Calculated properties

C15 LaRh2 [Fd-3m] by RPBE => net magnetization 0.00 μ_B/atom
pseudobrookite-type MgO5Ti2 by DFT (PBEsol) => E_form -3.08 eV per atom; vs experiment: formation enthalpy = -2509.3 kJ/mol (298 K, solution calorimetry)
anti-CdI2-type CTa2 by revPBE+D3 => E_form -0.66 eV per atom; vs experiment: formation enthalpy = -200 kJ/mol, or -0.692 eV per atom (give or take 0.033, derived from data at 1,740 to 1,900 K, at 298 K, from equilibrium pressures of CO)
PtSe2 [P-3m1, No. 164] by r2SCAN meta-GGA => E_form -0.46 eV per atom
AlB2-type B2Zr [P6/mmm, No. 191] by HSE06+D3 => B_0 268 GPa; vs experiment: bulk modulus = 218 GPa
Cs2CdSn3Se8 [P212121] by HSE06 hybrid DFT => E_form -0.77 eV per atom
scheelite-type GeO4Zr by HSE06+D3 => a 4.837 Å, c 10.462 Å; vs experiment: a = 4.871, c = 10.57 Å (scheelite)
Ag8GeS6 [Pna21] by HSE06 hybrid DFT => computed band gap 1.53 eV; vs experiment: band gap = 1.39 eV (single crystal, photocurrent quantum yield spectra)
BLi2Pd3 [P4332, No. 212] by PBE+D3 => E_form -0.47 eV per atom
marcasite-type P2Ru by revPBE+D3 => E_form -0.74 eV per atom
olivine Cd2GeO4 by B3LYP => computed band gap 3.01 eV; vs experiment: band gap = 3.15 eV (indirect)
fluorite-type H2Lu by SCAN => volume per atom 10.2 Å³/atom; vs experiment: volume = 10.62 Å³/atom (diffraction)